[optB86b-vdW] CrTaN₂ (P4/mmm, No. 123), (001)-plane biaxial strain: +3%: volume = 10.4 Å³ per atom
[DFT (r2SCAN)] Li2O (Fm-3m), +3.6% biaxial strain in the (110) plane: volume = 8.3 Å³ per atom; vs experiment: unstrained Li2O (Fm-3m): volume = 8.26 Å³/atom (diffraction)
[DFT (r2SCAN)] PbFCl-type ZrOS, uniaxially strained by +3% along [110]: volume = 14.0 Å³ per atom; vs experiment: unstrained ZrOS (P213): volume = 15.40 Å³/atom (diffraction)
[DFT (PBE)] rosiaite-type PbSb₂O₆, (112̄0)-plane biaxial strain: +0.5%: volume = 15.3 Å³ per atom; vs experiment: unstrained PbSb2O6 (P-31m): volume = 14.49 Å³/atom (diffraction)
[DFT (PBE)] Hg₉Co₂K (P6/mmm, No. 191): volume = 25.2 Å³ per atom
[PET-MAD-S 1.6 (machine-learned potential)] L12 Sn₃La (Pm3̄m, No. 221): volume = 27.2 Å³ per atom; vs experiment: volume = 27.34 Å³/atom (diffraction)
[revPBE] Al₂CuNi₂Ir (P4̄m2, No. 115): volume = 15.6 Å³ per atom
[DFT (PBEsol)] AlCuNiMo (Pmmm, No. 47): volume = 12.8 Å³ per atom